DFT results

When CsMo3O9 (C2/m) is measured, the volume is 15.06 Å³/atom (diffraction). With r2SCAN+rVV10, we obtain for CsMo$_3$O$_9$ [C2/m, #12] a volume per atom of 14.9 Å³ per atom. As measured, KLiSe (P4/nmm) has a volume of 24.62 Å³/atom (diffraction). With GGA-PBE, we obtain for KLiSe [P4/nmm, #129] a volume per atom of 24.9 Å³ per atom. When Ba2OTe (P4/nmm) is measured, the volume is 31.49 Å³/atom (200 K, diffraction). With GGA-PBE, we obtain for Ba$_2$OTe [P4/nmm, #129] a volume per atom of 32.7 Å³ per atom. With r2SCAN+U, we obtain for MnTcO$_3$ [C2/c, #15] a volume per atom of 12.1 Å³ per atom. With GGA-PBE, we obtain for ordered Hf$_{0.5}$Ti$_{0.5}$O$_2$ [P2/c, #13] a volume per atom of 11.4 Å³ per atom. Calculations on HfSnO$_3$ [R3m, #160] with r2SCAN+rVV10 yield a volume per atom of 14.2 Å³ per atom. With r²SCAN, we obtain for LaAcAl2O6 [I4/mmm] a volume per atom of 11.2 Å³ per atom. Calculations on TlSiTe$_2$ [Pbam, #55] with r²SCAN yield a volume per atom of 34.8 Å³ per atom.